Compound & Symmetry & System & lab value & Theory & Remark & Calculated energy band gap [eV] \\
\hline
La3Rb3S3Te2Se & No. 8 & lattice fixed to that of K3La3S3Te2Se & - & BEEF-vdW & - & 2.11 \\
KSeO2F & P21/m & - & - & RS-DDH & - & 6.64 \\
In2Lu2S & No. 166 & - & - & HSE06 & - & 0.00 \\
ScAgCr2O8 & I-4m2 & - & - & LDA+U & - & 0.93 \\
NbRb2SeCl5 & No. 107 & - & - & PBEsol & - & 1.43 \\
AlGaCuTi & No. 47 & lattice fixed to that of HfCuGaAl & - & HSE06 & - & 0.00 \\
LuSc5N6 & P-3m1 & - & - & HSE12s+SOC & - & 1.01 \\
rubidium iodate & No. 160 & - & band gap 4.0 eV (powder) & PBEsol & doubtful: two programs disagree under PBEsol & 2.42 \\
GaPt5P & No. 123 & - & - & SCAN & - & 0.00 \\
Al3PAsSb & No. 156 & - & - & HSE06 & - & 1.12 \\
Al3CuLa3Si2 & No. 189 & - & - & HSE06 & - & 0.00 \\
Ag2BaSiS4 & No. 23 & lattice fixed to that of BaAg2SiSe4 & unstrained Ag2BaSiS4 (I-42m): band gap 2.2 eV (powder, diffuse reflectance) & PBE0 & - & 2.62 \\
RbLiSe & P4/nmm & - & - & r2SCAN & - & 2.96 \\
In2CaP2 & No. 166 & lattice fixed to that of BaIn2P2 & - & r2SCAN & - & 0.36 \\
tetraarsenic triselenide & No. 166 & [1-100] axis strained uniaxially by +0.75% & - & BEEF-vdW & - & 0.00 \\
ZrHf2N & No. 65 & +2.4% [010] uniaxial strain, lateral dimensions fixed & - & PBEsol & - & 0.00 \\
Zn3HgSn2Te6 & No. 156 & - & - & HSE06 & - & 0.55 \\
Mg4HgS5 & R3m & - & - & evGW0@PBEsol & - & 2.34 \\
RhV & No. 10 & - & - & vdW-DF3-opt2 & - & 0.00 \\
Al2PSb & No. 156 & (0001) biaxial strain, ε∥ = +3%, ε⊥ = 0 & - & LDA & doubtful: the gap is so narrow that the bands may be crossed or inverted & 0.02 \\
2H-molybdenum(IV) telluride & - & [1-100] axis strained uniaxially by +2.25% & unstrained MoTe2 (2H, P63/mmc): band gap 0.88 eV (300 K, infrared measurement at ambient conditions) & HSE12s & - & 0.96 \\
FeSr2O2F2 & No. 139 & [110] axis strained uniaxially by -2.4% & - & HSE06 & doubtful & 1.80 \\
Al4Ga4TeSe7 & No. 156 & - & - & r²SCAN+D3(BJ)-ATM & - & 1.07 \\
cadmium silicon diphosphide & No. 122 & - & band gap 2.1 eV (chalcopyrite, 300 K) & DD-PBE0 & - & 1.90 \\
hcp argon & No. 194 & P = 8 GPa & Ar (Fm-3m) at ambient pressure: band gap 14.15 eV & HSE06+D3 & - & 11.28 \\
Ba3In2O6 & I4/mmm & - & band gap 2.8 eV (tetragonal, powder) & HSE06 & - & 2.10 \\
La2Cr2O3Se2 & I4/mmm & on the lattice of La2Cr2O3S2 & - & r²SCAN+SOC & - & 0.00 \\
CaAgCu & P4/nmm & - & - & TM & - & 0.00 \\
Cs2AsOF5 & No. 107 & - & - & HSE06 & - & 5.39 \\
AsTeBr & P63mc & - & - & DD-PBE0 & - & 1.15 \\
WAlScO6 & No. 163 & - & - & HSE06 & - & 3.91 \\
NaTaOCl4 & C2 & -2.4% biaxial strain in the (100) plane, other dimensions held & - & MS-PBEl & - & 2.96 \\